First-principles data

LDA gives SrHfPb2O6 (F-43m) a volume of 14 Å³ per atom. r2SCAN predicts that Ag3Mn3VTe8 (R-3m, no. 166) has a volume of 26 Å³ per atom. PBEsol predicts that Y2Mn3CoGe4 (P-4m2) has a volume of 16 Å³ per atom. MACE-MPA-0 (machine-learned potential) predicts that Pt3O8 (R-3, no. 148) has a volume of 11 Å³ per atom. PBEsol gives B2 CsBr a volume of 38 Å³ per atom. PBEsol predicts that UCo2Ge2 (I4/mmm, no. 139) (+0.8% biaxial strain in the (001) plane) has a volume of 15 Å³ per atom. In the lab, unstrained UCo2Ge2 (I4/mmm) shows a volume of 15.81 Å³/atom (diffraction). MACE-MPA-0 (machine-learned potential) predicts that NiAg8 (I4/mmm, no. 139) has a volume of 17 Å³ per atom. r2SCAN gives Li2ZnGeSe4 (I-42m, no. 121) a volume of 23 Å³ per atom. As measured, Li2ZnGeSe4 (Pc) has a volume of 23.15 Å³/atom (296 K, diffraction). HSE06 predicts that LaSbO4 (I41/a) has a volume of 14 Å³ per atom. r2SCAN predicts that Ti2CuAl (Pmmm, no. 47) (at 16 GPa) has a volume of 14 Å³ per atom. HSE06+D3 gives SeOH2 (Pca21, no. 29) (at 4.5 GPa) a volume of 10 Å³ per atom. PET-OMat-S (machine-learned potential) gives NiCuAl4 (P3m1, no. 156) a volume of 14 Å³ per atom.